formula; space group; case; functional; remark; V/N [Å³ per atom]; measured
B₄Co₁₆NdY₃; P6/mmm; -; DFT-PBE; -; 12.5; -
O₆Si₂Zr; C222; -; MACE-MPA-0 (machine-learned potential); -; 17.5; -
GeSi₂Sn; P3m1; external pressure of 4 GPa; DFT-r2SCAN; -; 23.0; -
Al₂CS; R3m; -; DFT-PBE; -; 15.8; -
CoGeMnNi; F4̄3m; -; DFT-PBEsol; -; 11.6; -
Cu₂HfMnS₄; I4̄2m; -; MACE-MPA-0 (machine-learned potential); not the ground state; 20.6; -
AsNb; I4₁md; -; DFT-PBEsol; -; 17.2; volume 17.39 Å³/atom (diffraction)
GeO₈Si₃; P321; biaxially strained by +1% in the (0001) plane; rigid-ion Morse (force field); -; 17.9; -
PbSn2O3; P4/nmm; -0.75% uniaxial strain along [001]; DFT (LDA); -; 17.4; -
GaLi₂Rh; F4̄3m; -; rev-vdW-DF2; -; 13.4; volume 13.72 Å³/atom (diffraction)
Ni4AlAs3; P-3m1; P-3m1 order with 12% unlike pairs; DFT-PBEsol; -; 13.8; -
As₂Br₂GaTa; Pm; external pressure of 1 GPa; PBE+D3(BJ); -; 22.3; -
CoNiAsI; P3m1; -; rev-vdW-DF2; -; 20.4; -
Si3N4; P63/m; at 20 GPa, started as P63/m; DFT-PBE; -; 9.9; Si3N4 (P63/m) at ambient pressure: volume 10.40 Å³/atom (295 K, diffraction)
Al3P2As; Imm2; -1% uniaxial strain along [001]; DFT-PBEsol; -; 21.2; -
BBr₃Ca₃N₂; R32; -; PET-MAD-S 1.6 (machine-learned potential); -; 24.9; -